First-principles data

When a neutral interstitial hydrogen atom in In₃Ga₂Sb₂As₃ (space group Cm, No. 8) (30-atom supercell, referenced to the pure elements) is calculated with LDA (remark: doubtful: it includes the strain energy of another functional's geometry), the formation energy is 0.32 eV.

When the (11-20) surface of CoAg (space group R-3m) (8.1 Å film) is calculated with PBE, the work function is 4.17 eV.

When the C14 HfAl₂(101̄0) surface (thickness t = 13.5 Å) is calculated with PBEsol, the surface energy is 1.86 J/m².

We ran AM05 on MoRuSi₂ (space group Pmm2, No. 25) and found that its density of states within about 0.4 eV of the Fermi level is 0.422 states/eV per atom.

When a neutral N vacancy (site 2 of 3) in ScGaAlN3 (space group Imm2) (30-atom cell) is calculated with PBE, the mean outward shift of the defect site's first shell of neighbours is 0.014 Å and the largest shift of a host atom is 0.157 Å.

When ZrPI (space group P3m1, No. 156) is calculated with r²SCAN+D3(BJ)-ATM, the static dielectric constant is 17.3.

We ran PBE on aluminum substituting for tin in zinc metastannate (space group R32, No. 155) (1 out of 8) (remark: doubtful: the moment doesn't fit the electron count, so bands are partly filled on this k-mesh) and found that its calculated widest gap near the Fermi level is 1.153 eV and its calculated gap between filled and empty levels is 0.000 eV. Experiment gives ZnSnO3 (phase not stated) a band gap of 3.5 eV (1e+20 carriers per cm³).

When the TaNbP₂(010) surface (space group Pc, No. 7) (thickness t = 14.1 Å) is calculated with WC, the work function is 3.95 eV.

When In₂AlGaO₆ (space group Cm, No. 8) is calculated with r2SCAN (remark: doubtful: it includes the strain energy of another functional's geometry), the energy of mixing from InGaO3 and InAlO3 in the C2/m structure is 4.926 meV/atom.

We ran PBE on the Mn₂ZnAl(110) surface (space group P4/mmm, No. 123) (thickness t = 3.9 Å) and found that its calculated band gap is 0.00 eV.

When the Fe₂PtNi(110) surface (space group Pmmm, No. 47) (thickness t = 8.6 Å) is calculated with PET-OMat-S (machine-learned potential), the surface energy is 1.87 J/m².

We ran PW91 on the (110) surface of Heusler MnRh2Ge (space group Fm-3m) (4.3 Å film) and found that its work function is 4.42 eV.

When MnP-type nickel monosilicide (space group Pnma, No. 62) is calculated with PBE, the formation energy is -0.50 eV per atom. Measurements on it find a formation enthalpy of -86.3 kJ/mol.

We ran PBE+D3(BJ) on the GaAlP₂(112̄0) surface (space group P3m1, No. 156) (thickness t = 9.6 Å) and found that its electron affinity is 4.00 eV.

When alpha-cristobalite-like carbon dioxide (space group P4₁2₁2, No. 92) is calculated with PBE, the calculated smallest direct gap is 6.678 eV.

When PbTiO3 (space group I4/mcm) is calculated with RPBE, the formation energy is -2.22 eV per atom. Measurements on PbTiO3 (macedonite, P4mm) find a formation enthalpy of -1198.7 kJ/mol (298.15 K).

We ran PBEsol on C substituting for N (next to 4 Y) in GaY2N3 (space group P3m1) (1 in 12) and found that its lattice constant a is 3.539 Å, its lattice constant c is 8.765 Å, its mean distance from the doped site to its 4 nearest neighbours is 2.304 Å and its change in volume per atom is 0.806 %.

When the Hf₂Ga(101) surface (space group I4/mcm, No. 140) (thickness t = 8.3 Å) is calculated with PBEsol, the work function is 3.80 eV.

We ran EAM (force field) on PtCuAl₃ (space group P3m1, No. 156) (remark: doubtful: it relaxed to a cell whose proportions differ from the given one's by over 8%) and found that its lowest optical phonon at the zone centre (negative if imaginary) is 61.59 cm⁻¹.

We ran LDA on AlBN₂ (space group Pmn2₁, No. 31) and found that its formation energy is -1.42 eV per atom.

We ran PBE on B substituting for N in rock-salt TiN (space group Fm-3m) (1 in 16) (remark: doubtful: it includes the strain energy of another functional's geometry) and found that its substitution energy is 2.43 eV.

We ran PBE+D3(BJ) on Ga₂SeS (space group R3m, No. 160) and found that its lattice constant a is 3.695 Å, its lattice constant c is 23.46 Å, its density is 4.499 g/cm³, its mean distance to the nearest neighbour is 2.419 Å and its mean spacing of the layers is 7.820 Å.

When GeSi2N4 (space group P21/m) is calculated with HSE06@PBE, the calculated band gap is 5.43 eV.

When a (0001)-oriented film of Ag₂In₃ (roughly 12 Å in thickness, outermost In sites occupied by Sn) is calculated with PBEsol, the mean distance to the nearest neighbour is 2.833 Å, the height between the outermost atoms is 9.984 Å and the distance from a replaced site to the nearest atom of the rest of the film is 2.955 Å.

We ran PBE on Ba₂SrSc₂S₆ (space group I4mm, No. 107) and found that its hole mass (harmonic mean over directions) is 0.612 m_e.

When ScNbSe2Te2 (space group Pmn21) is calculated with PBE+D3(BJ), the volume is 25.4 Å³ per atom.

We ran PET-MAD-S 1.6 (machine-learned potential) on hexagonal sodium phosphide (space group P6₃/mmc, No. 194) and found that its volume is 23.1 Å³ per atom. Experiment gives it a volume of 23.32 Å³/atom (165 K, diffraction).

When the rocksalt sodium chloride(001) surface (space group Fm3̄m, No. 225) (thickness t = 8.4 Å) is calculated with HSE06@PBE, the electron affinity is 1.38 eV. When NaCl (Fm-3m) is measured, the electron affinity is 0.5 eV (single crystal, from Ag vacuum threshold minus Ag contact barrier, internal photoemission threshold).

We ran PBE on titanium substituting for tantalum in TaWMoP₃ (space group P3m1, No. 156) (1 out of 4) and found that its density of states within about 0.4 eV of the Fermi level is 0.418 states/eV per atom.

We ran PBEsol on a neutral Cu interstitial in Cr2O3 (space group R-3c) (40-atom cell) and found that its largest shift of a host atom is 0.197 Å.

When CrMoCN (space group P3m1, No. 156) is calculated with PBE (remark: doubtful), the elastic Debye temperature is 850.5 K.

We ran PBEsol on the (001) surface of Hf2N2O (space group C2/c) (4.8 Å film) and found that its surface energy is 2.19 J/m².